orthorhombic CoNiGeSi (space group Pmm2), ε_biax = -1.2% in the (010) plane
functional: PBEsol
density of states N(E) averaged over approximately EF ± 0.2 eV: 0.514 states/eV per atom
average Fermi velocity: 3.173 10⁵ m/s
strain energy: 2.295 meV per atom
average in-plane stress (tensile positive): -2.942 GPa

C1b NiMnSb
functional: LDA
mean atomic volume: 16.0 Å³ per atom
measured: volume 17.23 Å³/atom (diffraction)

rhombohedral InAlS3 (space group R-3)
functional: WC
average electron effective mass: 0.12 m_e

cubic Al4P3N (space group P-43m)
functional: PBE
remark: doubtful
mean high-frequency relative permittivity: 8.539
mean long-wavelength refractive index: 2.922

InSbSTe2, 2D slab, with the lattice vectors of BiSbSTe2
functional: HSEsol
theoretical energy gap: 0.67 eV

tetragonal LiCuH2 (space group P4/mmm)
functional: optB88-vdW
density of states N(E) averaged over approximately EF ± 0.2 eV: 0.057 states/eV per atom

tetragonal Pb4FeRuTa2O12 (space group I4/mmm), [100] axis strained uniaxially by -1%
functional: PBEsol
net spin moment: 0.30 μ_B/atom

monoclinic Zr2N2O (space group P21/m)
functional: r2SCAN
remark: without LO-TO splitting
ω_max(Γ): 683 cm⁻¹

In2PSb (space group P-4m2)
functional: PBE
bulk modulus: 46 GPa

hexagonal Ti5Ge3 (space group P63/mcm), [1-100] axis strained uniaxially by -3%
functional: PET-OMAD-S (machine-learned potential)
strain energy: 8.314 meV per atom
uniaxial normal stress (compression negative): -5.735 GPa

Ga6Al2NP7 (space group Pm)
functional: PBE
E_form: -0.41 eV atom⁻¹

8H-carborundum
functional: PBE
lattice parameter a: 3.095 Å
lattice parameter c: 20.24 Å
D_calc: 3.171 g/cm³
mean NN distance: 1.895 Å
shortest bond length from C to its first coordination sphere: 1.894 Å
longest C–X distance (X = first-shell neighbor): 1.903 Å
measured: a = 3.079, c = 20.147 Å (8H, 300 K); SiC (alpha, wurtzite, P63mc): density 3.21 g/cm³ (300 K)

LiAg2 (space group P2/m), +1.5% uniaxial strain along [010], other dimensions held
functional: LDA
density of states N(E) averaged over approximately EF ± 0.2 eV: 0.256 states/eV per atom
strain energy: 1.363 meV per atom
uniaxial normal stress (compression negative): 1.893 GPa

LiSnS3 (space group P4mm)
functional: PBE
density of states N(E) averaged over approximately EF ± 0.2 eV: 0.339 states/eV per atom

orthorhombic KBiRu2O6 (space group Imm2), uniaxially strained by -4.5% along [001], zero transverse strain
functional: r2SCAN
theoretical energy gap: 0.00 eV

orthorhombic AlSc2N3 (space group Immm), [001] axis strained uniaxially by +0.5%
functional: PET-MAD-S 1.6 (machine-learned potential)
mean atomic volume: 10.4 Å³ per atom